With DFT (LDA), we obtain for cristobalite-like GeSe2 in I-42d (-2.4% uniaxial strain along [100]) a hole effective mass mh* harmonically averaged over directions of 0.352 m₀. With rev-vdW-DF2, we obtain for Mo2SeTe3 in P3m1, no. 156 a bulk elastic modulus of 41 GPa. With MACE-MPA-0 (machine-learned potential), we obtain for SnCS4 in C2/m, no. 12 a V/N of 26.1 A^3/atom. Calculations on Au3Cu5O4 in C2, no. 5 with PBEsol+U+D3(BJ) yield a theoretical Eg (direct) of 0.403 eV. Calculations on Hf6Co16Ge7 in Fm-3m, no. 225 with DFT (PBE) yield a magnetic moment of 0.00 Bohr magnetons per atom. With DFT (r2SCAN), we obtain for Cs2NaNiF6 in Fm-3m a magnetic moment of 0.10 Bohr magnetons per atom. Calculations on InGa3N4 in P3m1, no. 156 (-0.5% biaxial strain in the (0001) plane) with DFT (PBE) yield a V/N of 12.7 A^3/atom. With HSE06@PBE, we obtain for MgZnCl4 in P2/m, no. 10 a theoretical Eg (direct) of 5.732 eV. Calculations on InAl3N4 in Cm, no. 8 with DFT (PBEsol) yield a theoretical band gap Eg of 2.21 eV. Calculations on Mo2SSe3 in P-3m1, no. 164 (+1.6% biaxial strain in the (0001) plane) with PBE+D3(BJ) yield an out-of-plane strain ε⊥ for the (0001) orientation of -0.616 %. With DFT (r2SCAN), we obtain for Ba3SrMo4O16 in P1 (+1.5% biaxial strain in the (010) plane) an a of 5.648 angstrom, a b-axis lattice constant of 7.369 angstrom, a c lattice constant of 10.97 angstrom, a density of 4.780 g/cc, an average nearest-neighbour interatomic distance of 1.925 angstrom and a shortest Sr–neighbor distance in the first coordination shell of 2.638 angstrom. Calculations on Ta5Pt3Si8 in Pm, no. 6 (+1.5% biaxial strain in the (001) plane) with WC yield a density of electronic states g(E) within roughly 0.4 eV on either side of the Fermi level of 0.423 states/eV per atom. Calculations on RbTlMg2F6 in P4/mmm, no. 123 with DFT (PBE) (remark: doubtful) yield a CBM effective mass of 0.68 m₀. With r2SCAN+rVV10, we obtain for L11 NiCu in R-3m (at 6 GPa) a V/N of 10.4 A^3/atom. With DFT (PBE), we obtain for GaAl2N3 in Cm, no. 8 a shortest Al–neighbor distance in the first coordination shell of 1.900 angstrom and a maximum first-shell Al–neighbour separation r_max of 1.920 angstrom. With DFT (PBEsol), we obtain for Mn3Sn in P63/mmc, no. 194 a density of electronic states g(E) within roughly 0.2 eV on either side of the Fermi level of 0.980 states/eV per atom, a spin polarisation of the electronic states near the Fermi level of 18.68 % and a largest local magnetic moment (spin contribution) of 1.647 Bohr magnetons. As measured, it has an ordered moment of 3 μB (for Mn, by neutron diffraction).